* intermetallic CoPd in P-6m2, #187: DFT-PBEsol density of states within about 0.2 eV of the Fermi energy 1.000 states/eV per atom, ⟨v_F⟩ 3.433 10⁵ m/s, spin polarization around the Fermi energy -72.86 %, maximum spin magnetic moment on a single atom 1.926 μB; vs measured: CoPd (alloy, Fm-3m): ordered moment = 2 μB (for Co, neutron diffuse scattering)
* MoWGe2Si2 in Cm, #8, +2.4% biaxial strain in the (010) plane: optB88-vdW density of states within about 0.2 eV of the Fermi energy 0.211 states/eV per atom
* PtAgCuAl in Pmmm, +1.6% uniaxial strain along [010]: optB88-vdW density of states within about 0.2 eV of the Fermi energy 0.364 states/eV per atom, ⟨v_F⟩ 7.396 10⁵ m/s, energy relative to the unstrained structure 0.698 meV atom⁻¹, uniaxial stress (tension positive) 0.907 GPa
* MoCoSi (molybdenum cobalt silicide) in F-43m, #216, -3% biaxial strain in the (001) plane: DFT-r2SCAN density of states within about 0.2 eV of the Fermi energy 0.930 states/eV per atom, ⟨v_F⟩ 2.192 10⁵ m/s, spin polarization around the Fermi energy 83.37 %, maximum spin magnetic moment on a single atom 0.492 μB
* intermetallic CaZn2Ga2 in P4/nmm, #129: LDA (VWN) density of states within about 0.2 eV of the Fermi energy 0.328 states/eV per atom
* GaBSF4 in F-43m, #216, on the lattice of InBSF4: DFT-PBEsol (remark: doubtful) density of states within about 0.2 eV of the Fermi energy 0.182 states/eV per atom
* Li6NBi in P-6m2, #187: WC density of states within about 0.2 eV of the Fermi energy 0.051 states/eV per atom
* BaSrIrO4 (barium strontium iridium oxide) in I4mm, #107, -3% biaxial strain in the (001) plane, other dimensions held: DFT-PBE density of states within about 0.2 eV of the Fermi energy 0.484 states/eV per atom
* Ni6GeSi in P4/mmm, +2% biaxial strain in the (001) plane, other dimensions held: DFT-PBEsol (remark: doubtful: the average over energy may be far from the value at the Fermi level itself, and can even change the other way) density of states within about 0.2 eV of the Fermi energy 0.480 states/eV per atom
* fcc Ti: DFT (LDA) density of states within about 0.2 eV of the Fermi energy 1.593 states/eV per atom, ⟨v_F⟩ 3.771 10⁵ m/s, direction-averaged Drude plasma frequency 6.393 eV, direction-averaged ρλ 4.927 10⁻¹⁶ Ω m², E − E_hcp 50.87 meV atom⁻¹; vs measured: Ti (P63/mmc): plasma energy = 2.52 eV (Drude fit by eye to infrared optical constants)
* TiSi in Cmmm, +2% uniaxial strain along [100]: DFT (LDA) density of states within about 0.2 eV of the Fermi energy 0.512 states/eV per atom, uniaxial stress (tension positive) 2.410 GPa
* PtCu5 in C2/m: DFT-PBE density of states within about 0.2 eV of the Fermi energy 0.320 states/eV per atom